{"compound": "vanadium(II) chloride", "space_group": "Pmma", "method": "r2SCAN+U", "volume per atom [Å^3/atom]": 23}
{"compound": "KLi2Be3P3", "space_group": "P63/mmc", "method": "r2SCAN+rVV10", "volume per atom [Å^3/atom]": 16}
{"compound": "InKTe₂", "space_group": "I4/mcm", "method": "DFT-PBE", "volume per atom [Å^3/atom]": 36, "experimental value": "volume = 33.53 Å³/atom (diffraction)"}
{"compound": "LiSbBr₆", "space_group": "R3̄", "method": "HSEsol", "volume per atom [Å^3/atom]": 28}
{"compound": "TcCoDy₂O₆", "space_group": "P2₁/c", "method": "DFT-HSE06", "volume per atom [Å^3/atom]": 12}
{"compound": "AlB4O6N", "space_group": "P63mc", "method": "DFT-r2SCAN", "volume per atom [Å^3/atom]": 8}
{"compound": "YLaSi₂", "space_group": "I4₁md", "method": "DFT-r2SCAN", "volume per atom [Å^3/atom]": 24}
{"compound": "O3-TiNaO₂", "space_group": "R3̄m", "method": "DFT-r2SCAN", "volume per atom [Å^3/atom]": 11}